First-principles data

| Formula | Space group | System | Functional | Remark | Result | experiment |
|---|---|---|---|---|---|---|
| NbTaCN | P-6 | (11-20) in-plane biaxial strain of -0.75% | PBE | - | lattice constant a 5.256 Å; lattice constant c 5.876 Å; density 10.55 g/cm³; mean distance to the nearest neighbour 2.103 Å; shortest distance from N to its first shell of neighbours 2.035 Å; longest distance from N to its first shell of neighbours 2.230 Å | - |
| antifluorite Li2Te | Fm-3m | +2.25% uniaxial strain along [001], other dimensions held | PBE | - | energy relative to the unstrained cell 1.503 meV/atom; uniaxial stress, positive in tension 1.026 GPa | - |
| K3IBr2 | P-3m1 | - | HSE06 | - | theoretical smallest direct gap 4.652 eV | - |
| ordered Mg0.5Zn0.5O | R3m | (0001) in-plane biaxial strain of -3% | PBE | - | lattice constant a 3.172 Å; lattice constant c 16.24 Å; density 4.282 g/cm³; mean distance to the nearest neighbour 1.967 Å; shortest distance from Zn to its first shell of neighbours 1.985 Å; longest distance from Zn to its first shell of neighbours 1.988 Å | - |
| TaS2 (tantalum disulphide) | - | two-dimensional structure | PBEsol | - | density of states within about 0.2 eV of the Fermi level 0.494 states/eV per atom; mean in-plane Young's modulus of the sheet 101.4 N/m | - |
| Sn2Ag3Co3 | Pmm2 | - | PBEsol | - | density of states within about 0.2 eV of the Fermi level 1.152 states/eV per atom; spin polarisation near the Fermi level -64.83 %; largest spin moment on one atom 1.389 μB | - |
| ordered Hf0.75Zr0.25Se2 | Pmm2 | - | r2SCAN | - | theoretical smallest direct gap 0.600 eV | - |
| BiTeI (bismuth tellurium iodide) | P63mc | - | PBE+D3(BJ) | without LO-TO splitting | highest zone-center phonon frequency 155 cm⁻¹ | BiTeI (trigonal layered ambient-pressure phase, P3m1): highest zone-centre phonon = 150 cm⁻¹ (single crystal, polarised Raman spectroscopy) |
| NbRbN2 | R-3m | - | PBE | - | lowest optical phonon at the zone centre (negative if imaginary) -202.7 cm⁻¹ | - |
| Ta2ScYO8 | P2 | uniaxially strained by -1% along [010] | rVV10 | doubtful: it includes the strain energy of another functional's geometry | energy relative to the unstrained cell 2.167 meV/atom | - |
| ordered AlAs0.5P0.5 | R3m | - | PBEsol+D3(BJ) | - | formation energy -0.44 eV per atom | - |
| MoCrMg2O8 | Amm2 | - | SCAN | - | theoretical smallest direct gap 2.836 eV | - |